Calculations on W3ReS4Se4 (P3m1, no. 156) (+1% biaxial strain parallel to (0001)) with GFN1-xTB (tight binding) yield a density of states within about 0.4 eV of the Fermi level of 0.247 states/eV per atom. With DFT (PBEsol), we obtain for ordered Mo0.5W0.5AlN2 (P3m1, no. 156) ([0001] axis strained uniaxially by +0.75%) a density of states within about 0.4 eV of the Fermi level of 0.578 states/eV per atom, an energy relative to the unstrained cell of 0.816 meV/atom and a uniaxial stress, positive in tension of 3.435 GPa. With DFT (PBE), we obtain for Ru5Rh (Pmm2) (+4.5% uniaxial strain along [100], other dimensions held) a density of states within about 0.4 eV of the Fermi level of 0.993 states/eV per atom, an energy relative to the unstrained cell of 41.74 meV/atom and a uniaxial stress, positive in tension of 19.88 GPa. Calculations on Nb5Mn5Si6 (niobium manganese silicide) (P31m, no. 157) with r2SCAN meta-GGA yield a density of states within about 0.4 eV of the Fermi level of 0.542 states/eV per atom, a spin polarisation near the Fermi level of -4.78 % and a largest spin moment on one atom of 3.572 μB. With DFT (PBEsol), we obtain for TaW2Mo (C2/c) a density of states within about 0.4 eV of the Fermi level of 0.435 states/eV per atom and an energy relative to the C2/m order with 44% unlike pairs of 0.067 meV/atom. Calculations on Ge3Sb2Se3Te3 (C2/m, no. 12) (+0.8% biaxial strain parallel to (001)) with DFT (PBEsol) yield a density of states within about 0.4 eV of the Fermi level of 0.273 states/eV per atom, an energy relative to the unstrained cell of 1.071 meV/atom and a mean in-plane stress, positive in tension of 0.848 GPa. With r2SCAN meta-GGA, we obtain for Co3RuSiGe (Pm) a density of states within about 0.4 eV of the Fermi level of 0.798 states/eV per atom, a spin polarisation near the Fermi level of -33.27 % and a largest spin moment on one atom of 1.378 μB. Calculations on TaRuO4 (tantalum ruthenium oxide) (P21/c, no. 14) with DFT (PBEsol) (remark: doubtful) yield a density of states within about 0.4 eV of the Fermi level of 0.562 states/eV per atom and a spin polarisation near the Fermi level of -13.86 %. Calculations on SnZrNb2S8 (tin zirconium niobium sulfide) (P3m1, no. 156) (-0.8% biaxial strain parallel to (0001)) with PBE+D3(BJ) yield a density of states within about 0.4 eV of the Fermi level of 0.331 states/eV per atom, an energy relative to the unstrained cell of 1.387 meV/atom and a mean in-plane stress, positive in tension of -1.453 GPa. With DFT (PBE), we obtain for HfTa2C3 (hafnium tantalum carbide) (C2/m, no. 12) a density of states within about 0.4 eV of the Fermi level of 0.281 states/eV per atom. With r2SCAN meta-GGA, we obtain for Ag3CuIn8 intermetallic (C222, no. 21) ([100] axis strained uniaxially by -1.6%) a density of states within about 0.4 eV of the Fermi level of 0.344 states/eV per atom and a uniaxial stress, positive in tension of -0.575 GPa. Calculations on HfZrTiN3 (C2/m) (+1% biaxial strain in the (001) plane) with TPSS yield a density of states within about 0.4 eV of the Fermi level of 0.322 states/eV per atom. Calculations on Nb (I4/mmm, no. 139) with r²SCAN+rVV10 yield a density of states within about 0.4 eV of the Fermi level of 1.046 states/eV per atom. With DFT-LDA, we obtain for HgSe2 (mercury selenide) (Pa-3, no. 205) a density of states within about 0.4 eV of the Fermi level of 0.212 states/eV per atom. With DFT (PBEsol), we obtain for PdSe (palladium selenide) (P42/m, no. 84) a density of states within about 0.4 eV of the Fermi level of 0.219 states/eV per atom. With r2SCAN meta-GGA, we obtain for ordered Sn0.25Si0.25Ge0.5 (P31m, no. 157) a density of states within about 0.4 eV of the Fermi level of 0.059 states/eV per atom. Calculations on AgCuAs2S2 (Pmn21) (-1.5% uniaxial strain along [100]) with PBE+D3(BJ) yield a density of states within about 0.4 eV of the Fermi level of 0.076 states/eV per atom. With revPBE, we obtain for modified-fluorite RuO2 a density of states within about 0.4 eV of the Fermi level of 0.495 states/eV per atom. With DFT (PBEsol), we obtain for ordered ThPSe0.5S0.5 (P21/m, no. 11) (under an applied pressure of 3 GPa) a density of states within about 0.4 eV of the Fermi level of 0.300 states/eV per atom. With GFN1-xTB (tight binding), we obtain for NbW3Se8 (niobium tungsten selenide) (Imm2, no. 44) a density of states within about 0.4 eV of the Fermi level of 0.359 states/eV per atom. Calculations on orthorhombic PVO4 (Cmcm, no. 63) (spin-unpolarized) with r2SCAN meta-GGA yield a density of states within about 0.4 eV of the Fermi level of 0.699 states/eV per atom and an energy relative to the ferromagnetic start of 1175 meV per V atom. Calculations on Mn2Au intermetallic (Cmcm, no. 63) with DFT-LDA yield a density of states within about 0.4 eV of the Fermi level of 1.270 states/eV per atom and a largest spin moment on one atom of 2.746 μB. Experimentally, Mn2Au (I4/mmm) has an ordered moment of 4.56 μB (single crystal, for Mn, 295 K, single-crystal neutron diffraction). With r2SCAN meta-GGA, we obtain for W2MoTaS8 (tungsten molybdenum tantalum sulfide) (P-6m2, no. 187) a density of states within about 0.4 eV of the Fermi level of 0.167 states/eV per atom. Calculations on LaMn4In8 (I4/mmm) with r2SCAN meta-GGA yield a density of states within about 0.4 eV of the Fermi level of 0.507 states/eV per atom, a spin polarisation near the Fermi level of -41.69 % and a largest spin moment on one atom of 3.620 μB. Calculations on Al3B5N4P4 (Cm) (-3% uniaxial strain along [100]) with PBE+D3(BJ) yield a density of states within about 0.4 eV of the Fermi level of 0.143 states/eV per atom, an energy relative to the unstrained cell of 4.765 meV/atom and a uniaxial stress, positive in tension of -4.261 GPa. Calculations on AuAlTe2 (gold aluminum telluride) (P-6m2, no. 187) with PBE+D3(BJ) yield a density of states within about 0.4 eV of the Fermi level of 0.604 states/eV per atom. Calculations on VO2(R) with r2SCAN meta-GGA yield a density of states within about 0.4 eV of the Fermi level of 0.470 states/eV per atom, a spin polarisation near the Fermi level of 99.63 % and a largest spin moment on one atom of 1.127 μB. Calculations on TiMo2VTe8 (titanium molybdenum vanadium telluride) (Pm, no. 6) (-1.2% biaxial strain parallel to (001)) with vdW-DF-cx yield a density of states within about 0.4 eV of the Fermi level of 0.505 states/eV per atom. Calculations on W3AlC2 (P63/mmc) (+3.38% shear strain between [11-20] and [0001]) with DFT (PBEsol) yield a density of states within about 0.4 eV of the Fermi level of 0.644 states/eV per atom, an energy relative to the unstrained cell of 4.389 meV/atom and a shear stress of 3.239 GPa. With DFT (PBEsol), we obtain for ReMoO6 (rhenium molybdenum oxide) (P6/mmm, no. 191) (+3% biaxial strain parallel to (10-10)) (remark: doubtful) a density of states within about 0.4 eV of the Fermi level of 0.246 states/eV per atom and an energy relative to the unstrained cell of 35.47 meV/atom. With SCAN, we obtain for W2VCrN4 (Pmm2) (+2% uniaxial strain along [100]) a density of states within about 0.4 eV of the Fermi level of 0.521 states/eV per atom. Calculations on Fe2PtNi9 intermetallic (Cmmm, no. 65) ([100] axis strained uniaxially by -0.8%) with DFT (PBEsol) yield a density of states within about 0.4 eV of the Fermi level of 1.099 states/eV per atom, a spin polarisation near the Fermi level of -49.45 %, a largest spin moment on one atom of 2.810 μB, an energy relative to the unstrained cell of 0.657 meV/atom and a uniaxial stress, positive in tension of -2.204 GPa.